| compound | space group | system | functional | remark | result | experiment |
|---|---|---|---|---|---|---|
| Pt3NiS8 | R-3m | +2.4% biaxial strain in the (10-10) plane | LDA | - | calculated smallest direct gap 0.373 eV | - |
| AgCd5 | I4/mcm | - | PET-OMat-S (machine-learned potential) | - | volume 23.2 Å³ per atom | - |
| CdO6Sn2Zn3 | P4mm | - | HSE06 | - | calculated smallest direct gap 2.109 eV | - |
| MoTe6Ti2 | C2/m | - | rVV10 | - | formation energy -0.41 eV per atom | - |
| BIn3P4 | Imm2 | - | PBEsol | - | density of states within about 0.2 eV of the Fermi level 0.096 states/eV per atom | - |
| AuCu2In8Pd | I4/mmm | - | HSE06 | - | density of states within about 0.4 eV of the Fermi level 0.323 states/eV per atom | - |
| CoFe4Ni15 | P4/mmm | - | PBEsol | - | volume 10.6 Å³ per atom | - |
| CoNi2PtSi4 | I4mm | (001) biaxial strain, ε = +2.4% | HSE06 | - | density of states within about 0.2 eV of the Fermi level 0.201 states/eV per atom; energy relative to the unstrained cell 12.16 meV/atom; mean in-plane stress, positive in tension 6.597 GPa | - |
| MoNi3Pt4 | I4/mmm | - | EAM (force field) | - | volume 13.4 Å³ per atom | - |
| Cr3Sn | Pm-3n | constrained to the Cr3Al lattice | PBEsol | - | magnetic moment 0.00 μB per atom | - |
| Ti2VNi3 | R-3m | - | PET-OMat-S (machine-learned potential) | without LO-TO splitting | highest zone-center phonon 374 cm⁻¹ | - |
| C20H16Br2 | P-1 | - | rVV10 | doubtful | electron effective mass 1.55 electron masses | - |
| MgAl2O4 spinel | Fd-3m | -0.75% uniaxial strain along [111] | r2SCAN-L | doubtful: the k-mesh, or the interpolation on it, may be too coarse | onset of strong absorption (10 per μm) 6.333 eV | - |
| Mg3O8Si2Sn | C2/m | (100) biaxial strain, ε = +2% | PBEsol | - | electron effective mass 2.91 electron masses | - |
| HgSnBi2 | P4/mmm | - | PBEsol | - | volume 27.7 Å³ per atom | - |
| VMn3 | Pm-3m | - | r2SCAN+SOC | - | calculated band gap 0.00 eV | - |
| zinc-blende ZnSe | F-43m | - | LDA | - | volume 21.8 Å³ per atom | volume = 22.76 Å³/atom (diffraction) |
| A15 IrTi3 | - | - | HSE06 | - | density of states within about 0.2 eV of the Fermi level 0.834 states/eV per atom | - |
| Al4As3GaP2 | I-4m2 | - | HSE06 | - | bulk modulus 79 GPa | - |
| MnPd3Zn4 | P4/mmm | - | r²SCAN | - | magnetic moment 0.40 μB per atom | - |
| GeCSi6 | Cmm2 | - | rev-vdW-DF2 | - | density of states within about 0.2 eV of the Fermi level 0.051 states/eV per atom | - |
| Fe2GeMn4Si | P-4m2 | -3.6% biaxial strain parallel to (001), zero out-of-plane strain | PBEsol | - | mean distance to the nearest neighbour 2.352 Å; shortest distance from Mn to its first shell of neighbours 2.344 Å; longest distance from Mn to its first shell of neighbours 2.850 Å | - |
| AgTe2Y | C2/m | - | TASK | - | calculated smallest direct gap 1.955 eV | - |
| Co2Hf2InIr2Pb | P-4m2 | constrained to the Hf2Ir2Co2InGa lattice | PBEsol+DMFT | - | largest lasting moment of a d shell in the paramagnet 0.520 μB; largest instantaneous moment of a d shell 1.449 μB; mass enhancement of the quasiparticles 1.577 | - |